Simulation summary

DFT (r2SCAN) run on cesium lanthanum oxide (CsLaO₂) (R3m) (remark: without LO-TO splitting) finished: highest Γ-point phonon frequency = 413 cm-1
DFT (PBEsol) run on BeCd₄S₂Te₃ (R3m) (remark: without LO-TO splitting) finished: highest Γ-point phonon frequency = 575 cm-1
hybrid DFT (HSE06) run on B2 RuSi, -3.6% uniaxial strain along [111] (remark: without LO-TO splitting) finished: highest Γ-point phonon frequency = 329 cm-1
DFT (PBEsol) run on MgCd₃S₂Te₂ (Pm), on the lattice of MgZn3S2Te2 (remark: without LO-TO splitting) finished: highest Γ-point phonon frequency = 418 cm-1
DFT (r2SCAN) run on Ba2BiTaO6 (R-3), -2% biaxial strain in the (10-10) plane (remark: without LO-TO splitting) finished: highest Γ-point phonon frequency = 787 cm-1
DFT (r2SCAN) run on Ru7Co (Fm-3m) (remark: without LO-TO splitting) finished: highest Γ-point phonon frequency = 205 cm-1
MACE-MPA-0 (machine-learned potential) run on W₂CuPt intermetallic (Pmmm) (remark: without LO-TO splitting) finished: highest Γ-point phonon frequency = 199 cm-1
DFT (LDA) run on InGaTe3 (Cmc21), +4.5% uniaxial strain along [100] (remark: without LO-TO splitting) finished: highest Γ-point phonon frequency = 230 cm-1
DFT (r2SCAN) run on rock salt ScN, +4.5% uniaxial strain along [111] (remark: without LO-TO splitting) finished: highest Γ-point phonon frequency = 268 cm-1; vs experiment: ScN (Fm-3m): highest zone-centre phonon = 340.7 cm⁻¹ (film, spectroscopic ellipsometry)
DFT (r2SCAN) run on potassium tin hafnium selenide (K₂SnHfSe₄) (P2/m), +1.12% shear strain between [100] and [010] (remark: without LO-TO splitting) finished: highest Γ-point phonon frequency = 184 cm-1
r2SCAN+D3(BJ) run on yttrium silicide (Y₃Si₂) (R3̄m) (remark: without LO-TO splitting) finished: highest Γ-point phonon frequency = 273 cm-1
PET-MAD-S 1.6 (machine-learned potential) run on indium gallium aluminum nitride (In₃Ga₂AlN₆) (P3m1) (remark: without LO-TO splitting) finished: highest Γ-point phonon frequency = 781 cm-1